formula  symmetry  system  functional  result  measured
PtBe5  #216  (001) plane strained biaxially by -1.2%  r²SCAN  E(ε) − E(0) 3.785 meV atom⁻¹; mean biaxial stress (tension positive) -5.785 GPa  -
pyrite-type CoTe2  -  -  r²SCAN  formation energy -0.11 eV atom⁻¹  CoTe2 (Pnnm): formation enthalpy -19.5 kcal/mol (measured at 603-723 K, corrected to 298 K with estimated heat capacity change, emf cell)
K4H4TeSSe2  #8  -  GGA-PBEsol  formation energy -0.66 eV atom⁻¹  -
AgSrP  #194  -  PET-OMAD-S (machine-learned potential)  cell volume per atom 22.5 A^3/atom  volume 23.09 Å³/atom (diffraction)
RaLi2GeSe4  #121  (001) plane strained biaxially by -1.6%  B3PW91  calculated minimum vertical band gap 2.846 eV; E(ε) − E(0) 2.870 meV atom⁻¹; mean biaxial stress (tension positive) -1.020 GPa  -
NbW2  #65  -  r²SCAN  density 15.46 g/cm3; mean distance to the closest neighbouring atom 2.760 Å; cell length a 4.538 Å; b-axis lattice constant 13.61 Å; cell parameter along the c axis 3.205 Å; mean distance between the niobium site and the 8 closest atoms 2.785 Å  -
Sc5BN6  P2/m  -  HSE  formation energy -1.37 eV atom⁻¹  -
RhNb3  #223  +1% strain along the [110] axis, no transverse cell relaxation  optPBE-vdW  mean density of states in a window of roughly ±0.2 eV centred on EF 0.811 states/eV per atom; E(ε) − E(0) 1.196 meV atom⁻¹; uniaxial tensile stress (negative in compression) 2.947 GPa  -
AlGa3As2Sb2  #25  (100) plane strained biaxially by +1.6%  GGA-PBEsol  lowest q = 0 optical phonon frequency ν_opt (minus sign if imaginary) 49.62 1/cm  -
TlZnF6  #2  -  HSE06+D3(BJ)  cell volume per atom 14.6 A^3/atom  -
Au2BaSiTe3Se  #1  uniaxially strained by +0.8% along [100]  r²SCAN  cell volume per atom 32.4 A^3/atom  -
GaScNa2S4  #82  -  r²SCAN  density 2.415 g/cm3; mean distance to the closest neighbouring atom 2.431 Å; cell length a 6.365 Å; mean distance between the scandium site and the 4 closest atoms 2.442 Å  -
hcp Fe  P63/mmc  +1.5% biaxial strain in the (11-20) plane  EAM (force field)  E(ε) − E(0) 1.069 meV atom⁻¹; mean biaxial stress (tension positive) 0.991 GPa  -
SiP  #164  (0001) plane strained biaxially by +1%  optB88-vdW  calculated VBM–CBM gap 0.24 eV  unstrained SiP (Cmc21): band gap 1.71 eV
Zn5GaSn  P4/mmm  -  r²SCAN  cell volume per atom 17.7 A^3/atom  -
In3Al2N2P3  R3m  +2.4% uniaxial strain along [1-100]  r²SCAN  calculated VBM–CBM gap 0.00 eV  -